Calculated properties

Q: What does DFT (PBEsol) give for a (010)-oriented slab of platinum germanide PtGe (~7 Å thick)?
A: The density of states N(E) averaged over approximately E_F ± 0.2 eV is 0.425 states/eV per atom.

Task: estimate the r2SCAN meta-GGA result for TiTaSi2 (R-3m).
Answer: density of states N(E) averaged over approximately E_F ± 0.2 eV 0.566 states/eV per atom and average electron speed at the Fermi level 4.283 10⁵ m/s

Task: estimate the GFN1-xTB (tight binding) result for SiGe5C2 (P-42m).
Answer: computed energy band gap 0.00 eV

Q: What does DFT (PBE) give for the palladium nickel germanide PdNiGe (Amm2)?
A: The average volume per atom is 13.9 Å3/atom.

Q: What does PBE+D3 give for the (11-20) surface of gallium aluminum nitride GaAl3N4 (P3m1) (d_slab = 7.9 Å)?
A: The conduction band minimum below the vacuum level is 3.32 eV.

Task: estimate the vdW-DF-cx result for substitutional bromine on the sulfur site (site 3 of 4) in indium gallium sulfide InGa3S4 (P3m1) (1/16 substitution) (remark: doubtful: the moment doesn't fit the electron count, so bands are partly filled on this k-mesh).
Answer: total magnetization of the cell 0.778 μB and maximum local spin moment 0.113 μB

Q: What does DFT (PBE) give for the (100) surface of tantalum zirconium nitride TaZrN (P4/nmm) (d_slab = 6.2 Å) (remark: doubtful: it includes the strain energy of another functional's geometry)?
A: The γ_surf is 2.26 J m⁻².

Q: What does DFT (PBEsol) give for the (100) surface of silver copper sulfide AgCuS (Cmcm) (d_slab = 7.8 Å)?
A: The IP is 5.54 eV.

Q: What does DFT (PBEsol) give for substitutional bismuth on the magnesium site in magnesium indium hafnium oxide MgIn2HfO6 (P-3m1) (1/4 substitution)?
A: The substitution energy E_sub is 2.61 eV.

Task: estimate the r2SCAN meta-GGA result for the lithium silver rhenium iodide LiAgReI6 (R3) (remark: doubtful: it includes the strain energy of another functional's geometry).
Answer: ΔH_f -0.57 eV/atom

Q: What does DFT (PBEsol) give for AgCu3Ni2Sn2 (Pm)?
A: The density of states N(E) averaged over approximately E_F ± 0.4 eV is 0.452 states/eV per atom.

Task: estimate the MACE-MPA-0 (machine-learned potential) result for the Mn-Fe-Co compound MnFe2Co (P4mm).
Answer: average volume per atom 11.7 Å3/atom

Task: estimate the HSE06 hybrid DFT result for WMoO6 (Pmm2).
Answer: computed energy band gap 1.24 eV

Q: What does DFT (PBEsol) give for the (11-20) surface of scandium aluminum phosphide ScAl2P3 (P-6m2) (d_slab = 3.6 Å)?
A: The IP is 5.14 eV.

Q: What does PET-OMAD-S (machine-learned potential) give for the (001) surface of ruthenium sulfide RuS2 (Pnnm) (d_slab = 9.0 Å)?
A: The γ_surf is 1.60 J m⁻².

Q: What does DFT (PBE) give for the (0001) surface of Sc-Cd compound Sc3Cd (P6_3/mmc) (d_slab = 10.4 Å)?
A: The γ_surf is 1.17 J m⁻².

Task: estimate the SCAN result for the zinc tin telluride ZnSnTe2 (P4/mmm) (remark: doubtful).
Answer: density of states N(E) averaged over approximately E_F ± 0.4 eV 0.269 states/eV per atom

Q: What does DFT (PBE) give for the (110) surface of Ti-Co-Al compound TiCo2Al (P4/mmm) (d_slab = 6.2 Å)?
A: The mean nearest-neighbor separation is 2.460 Å, the film thickness (nucleus to nucleus) is 4.323 Å and the minimum atomic pair distance r_min is 2.384 Å.

Q: What does MACE-MPA-0 (machine-learned potential) give for Ti2CoCuSb2 (R3m)?
A: The B_0 is 121 GPa.

Q: What does DFT (PBE) give for Pb2SSe (110) (P4/mmm) (d_slab = 9.0 Å) (remark: doubtful: it includes the strain energy of another functional's geometry)?
A: The γ_surf is 0.22 J m⁻².

Task: estimate the r2SCAN+rVV10 result for Mg4Cd4S4Te3Se (Imm2).
Answer: computed energy band gap 1.44 eV

Q: What does DFT (PBEsol) give for the (110) surface of iron boride FeB (I4_1/amd) (d_slab = 5.1 Å)?
A: The net spin moment is 0.75 μ_B/atom.

Q: What does DFT (PBE) give for Al2NP (11-20) (R3m) (d_slab = 6.9 Å)?
A: The computed lowest direct band-gap energy E_dir is 1.375 eV.

Q: What does MS2 give for a sheet of CdCl2-type CoCl2 (R-3m) (2 layers)?
A: The computed energy band gap is 1.76 eV.
Measurements on CoCl2 (R-3m) find a band gap of 3.9 eV (film, 1 layer, scanning tunnelling spectroscopy at low temperature).